Computed values

formula, space group, case, expt., functional, volume [Å³ per atom]
BaRhCoSb2, "I-4m2, #119", -, -, HSE06, 24.0
ZrVGe, "P4/nmm, #129", -, -, PBEsol, 16.4
FePt, "Fddd, #70", -, FePt (P4/mmm): volume 13.80 Å³/atom (diffraction), HSE06, 14.2
IrAg7, "Fm-3m, #225", (001)-plane biaxial strain: +3%, -, optB86b-vdW, 16.8
Ag4TiTe4, "I-42m, #121", (110)-plane biaxial strain: -4.5%, -, HSE06, 28.3
Hf2Zr3VN6, P-62m, -, -, PBEsol, 11.1
Mg2GeO4, Imma, -, Mg2GeO4 (Fd-3m): volume 10.01 Å³/atom (diffraction), r²SCAN, 10.3
rock-salt TiN, Fm-3m, +1.2% biaxial strain in the (111) plane, unstrained TiN (Fm-3m): volume 9.49 Å³/atom (diffraction), GFN1-xTB (tight binding), 9.3
Sn4AsI5, "C2/m, #12", -, -, PET-OMat-S (machine-learned potential), 39.3
Zr2N2Se, P63/mmc, at 4 GPa, -, HISS, 14.7
ReMo2S5Te, Cm, -, -, r²SCAN+D3(BJ), 19.0
YMgNS, "R-3m, #166", -, -, r²SCAN+D3(BJ), 18.0
VWP2, "Imm2, #44", -, -, PBEsol, 13.6
Ga3AlP3N, "Pmm2, #25", -, -, r²SCAN, 17.5
Co2WSi3, "P-4m2, #115", -, -, HSE06, 13.2
Zn2GeO4, "Cmc21, #36", -, Zn2GeO4 (R-3): volume 13.41 Å³/atom (diffraction), rigid-ion Morse (force field), 9.5
KRbSnCl6, "P3m1, #156", -, -, r²SCAN, 28.9
ordered Sr0.5Ca0.5S, "R-3m, #166", -, -, MACE-MPA-0 (machine-learned potential), 25.6
ScCu4Au, "F-43m, #216", -, -, LDA, 13.1
Ga3AlP3Sb, "R3m, #160", -, -, PBEsol, 22.2
A15 Ta3Au, -, +0.5% [001] uniaxial strain, unstrained Ta3Au (Pm-3n): volume 17.78 Å³/atom (diffraction), EAM (force field), 19.0
FeSi2, "P4/mmm, #123", -1% [001] uniaxial strain, unstrained FeSi2 (P4/mmm): volume 12.88 Å³/atom (diffraction), vdW-DF3-opt1, 12.2
LaScTe, "P4/nmm, #129", -, -, LDA, 26.3
BaAs2O4, "R-3m, #166", -, -, rVV10, 17.4
Cu2MnSnSSe3, "Cm, #8", -, -, HSE06, 23.3
LiCu2VSe4, P-42m, -, -, PBEsol, 23.0
Mg2HfTiN4, P2/m, -, -, LDA, 10.1
Ga4NSbPAs, "I-4, #82", -, -, PET-OMat-S (machine-learned potential), 20.6
Sc4Pt3, "R-3m, #166", -, -, r²SCAN+SOC, 19.4
ZrIn6, "Fm-3m, #225", -, -, rMS-RPBEl, 25.4
BaSr3Ga4In4, Pm, -, -, PET-OMat-S (machine-learned potential), 28.3
Hf2Pd2LiAg, "Amm2, #38", -, -, HSE06, 17.3